PET-MAD-S 1.6+D3(BJ) (machine-learned potential) predicts that Br$_2$Cl$_3$F$_3$ (No. 8) has an average volume per atom of 20.9 A^3/atom.
In the lab, YNi2Si2 (I4/mmm) at ambient pressure shows a volume of 14.97 Å³/atom (diffraction). PW91 gives YNi$_2$Si$_2$ (No. 139) (pressurized to 2 GPa) an average volume per atom of 14.9 A^3/atom.
PBEsol gives Tl2BiSbSe4 (C2/m) an average volume per atom of 28.1 A^3/atom.
Experiment gives unstrained NiO (Fm-3m) a volume of 9.08 Å³/atom (diffraction). SevenNet-l3i5 (machine-learned potential) gives NiO (No. 131) (uniaxial strain ∥ [100]: +1%) an average volume per atom of 11.5 A^3/atom.
Experiment gives Bi8Te9 (R-3m) a volume of 34.02 Å³/atom (diffraction). PET-OMAD-S+D3(BJ) (machine-learned potential) gives Bi$_8$Te$_9$ (No. 166) an average volume per atom of 31.6 A^3/atom.
Experiment gives GeBi2Te4 (R-3m) a volume of 29.61 Å³/atom (diffraction). rVV10 gives GeBi2Te4 (R3m) an average volume per atom of 34.1 A^3/atom.
PET-MAD-S 1.6 (machine-learned potential) predicts that Ge$_5$SiC$_2$ (No. 160) (-1% (0001) biaxial strain) has an average volume per atom of 16.4 A^3/atom.
PBE predicts that Sr$_3$HfTi$_2$O$_9$ (No. 123) (-1% (001) biaxial strain) has an average volume per atom of 12.8 A^3/atom.
Stillinger-Weber (force field) predicts that Zn6S4SeTe (P3m1) has an average volume per atom of 22.0 A^3/atom.
r2SCAN gives In$_7$AlP$_7$As (No. 6) (+1% (001) biaxial strain) an average volume per atom of 25.7 A^3/atom.
When unstrained LiC (Immm) is measured, the volume is 11.99 Å³/atom (diffraction). PBE+D3(BJ) predicts that LiC (No. 71) (uniaxial strain ∥ [001]: +3%) has an average volume per atom of 11.4 A^3/atom.
LDA gives spinel ZnGa$_2$O$_4$ (No. 227) an average volume per atom of 10.2 A^3/atom.
Experiment gives InN (P63mc) a volume of 15.39 Å³/atom (diffraction). PBE+D3(BJ) gives wurtzite InN (P63mc) an average volume per atom of 16.0 A^3/atom.
SevenNet-0+D3(BJ) (machine-learned potential) gives SiGeO$_4$ (No. 186) an average volume per atom of 19.0 A^3/atom.
When LaH2 (Fm-3m) is measured, the volume is 15.09 Å³/atom (diffraction). PET-MAD-S 1.6 (machine-learned potential) predicts that fluorite-type LaH2 (Fm-3m) has an average volume per atom of 15.2 A^3/atom.
r2SCAN predicts that LaPd2Sb2 (P4/nmm) (-1% biaxial strain in the (100) plane) has an average volume per atom of 22.8 A^3/atom.
When GeO2 (P42/mnm) is measured, the volume is 9.23 Å³/atom (diffraction). PBE+D3(BJ) predicts that cristobalite-type GeO$_2$ (No. 92) has an average volume per atom of 14.6 A^3/atom.
Experimentally, unstrained ScCuO2 (P63/mmc) has a volume of 12.78 Å³/atom (200 K, diffraction). rigid-ion Morse (force field) gives hexagonal delafossite ScCuO$_2$ (-1.2% (10$\bar{1}$0) biaxial strain) an average volume per atom of 12.5 A^3/atom.
PET-OMat-S (machine-learned potential) predicts that Ti6CN5 (C2/m) (+2.25% biaxial strain in the (100) plane) has an average volume per atom of 10.0 A^3/atom.
When NiSi2 (Fm-3m) is measured, the volume is 13.17 Å³/atom (diffraction). optB88-vdW predicts that fluorite-type NiSi$_2$ has an average volume per atom of 13.6 A^3/atom.
LDA gives ZrTe$_2$ (No. 164) (+1% (0001) biaxial strain) an average volume per atom of 28.9 A^3/atom.
SevenNet-0 (machine-learned potential) predicts that TaWN$_2$ (No. 174) has an average volume per atom of 11.0 A^3/atom.
SevenNet-l3i5 (machine-learned potential) predicts that KScZr$_2$O$_6$ (No. 38) has an average volume per atom of 14.6 A^3/atom.
As measured, unstrained ScRu (Pm-3m) has a volume of 16.43 Å³/atom (diffraction). CHGNet 0.3.0 (machine-learned potential) predicts that B2 ScRu (Pm-3m) (+0.75% biaxial strain in the (001) plane) has an average volume per atom of 16.6 A^3/atom.